HSE06+D3 gives In<sub>3</sub>AsSe<sub>3</sub> (R3m) an average volume per atom of 27 Å³/atom.
r²SCAN+rVV10 predicts that Zr<sub>2</sub>MnLi<sub>4</sub>Cl<sub>12</sub> (Cmmm) has an average volume per atom of 21 Å³/atom.
r²SCAN+rVV10 gives Cs2Br3Cl3 (Pmc21) an average volume per atom of 35 Å³/atom.
r2SCAN meta-GGA predicts that Ti<sub>2</sub>HoNaO<sub>6</sub> (Pmn2<sub>1</sub>) has an average volume per atom of 11 Å³/atom.
r2SCAN meta-GGA predicts that NbSnSe<sub>2</sub> (P6<sub>3</sub>/mmc) has an average volume per atom of 24 Å³/atom.
r²SCAN+rVV10 gives PdLa (Cmcm) an average volume per atom of 25 Å³/atom.
PBE0 gives ScTm<sub>3</sub>Te<sub>6</sub> (C2/m) an average volume per atom of 32 Å³/atom.
r²SCAN+rVV10 predicts that Ga<sub>2</sub>LiGe<sub>2</sub> (P3m1) has an average volume per atom of 19 Å³/atom.
DFT (PBE) predicts that Co<sub>2</sub>FeNb (P4/mmm) has an average volume per atom of 12 Å³/atom.
r2SCAN meta-GGA gives CsHfO5H5 (Cm) an average volume per atom of 11 Å³/atom.
r2SCAN meta-GGA gives MgBe2B2C (I4/mmm) an average volume per atom of 9 Å³/atom.
vdW-DF3-opt2 gives molybdenum sulfoselenide (P3m1) an average volume per atom of 19 Å³/atom.
r²SCAN+rVV10 predicts that AcGeSb (Cmcm) has an average volume per atom of 29 Å³/atom.
r2SCAN meta-GGA predicts that Sn3Se2Br2 (P21/m) has an average volume per atom of 31 Å³/atom.
DFT (PBEsol) gives PbHfO3 (R3c) an average volume per atom of 14 Å³/atom. In the lab, PbHfO3 (Pbam) shows a volume of 13.97 Å³/atom (diffraction).
r2SCAN meta-GGA gives ZnFeCaAs<sub>2</sub> (P2<sub>1</sub>/c) an average volume per atom of 20 Å³/atom.
r²SCAN+rVV10 gives LaThSb2 (R-3m) an average volume per atom of 33 Å³/atom.
r²SCAN+rVV10 gives TlLiSb<sub>2</sub> (Pmmm) an average volume per atom of 26 Å³/atom.
r2SCAN meta-GGA predicts that La<sub>2</sub>NBr<sub>2</sub>F (Ibam) has an average volume per atom of 22 Å³/atom.
r2SCAN meta-GGA gives VTa<sub>2</sub>Si (I-42m) an average volume per atom of 16 Å³/atom.
DFT (PBE) gives LiMgPt2 (P63/mmc) an average volume per atom of 15 Å³/atom.
r2SCAN meta-GGA predicts that V<sub>3</sub>LiN<sub>4</sub> (Cmmm) (treated as non-magnetic) has an average volume per atom of 8 Å³/atom.
DFT (PBEsol) predicts that IrCaSb (F-43m) has an average volume per atom of 23 Å³/atom.
r²SCAN+rVV10 predicts that strontium trisulfide (P-42<sub>1</sub>m) has an average volume per atom of 22 Å³/atom.